Calculations on In5GaP5As (P3m1) with GFN1-xTB (tight binding) yield a cell volume per atom of 26.0 Å^3/atom.
Experimentally, SnSe2 (P-3m1) has a volume of 25.64 Å³/atom (diffraction). With SevenNet-l3i5+D3(BJ) (machine-learned potential), we obtain for SnSe2 (C2221) a cell volume per atom of 34.2 Å^3/atom.
With CHGNet 0.3.0 (machine-learned potential), we obtain for ordered Sn0.125Si0.875 (P3m1) (-1.6% uniaxial strain parallel to [1-100]) a cell volume per atom of 22.0 Å^3/atom.
Calculations on Mg6La4CuAg (Fmm2) with HSE yield a cell volume per atom of 27.0 Å^3/atom.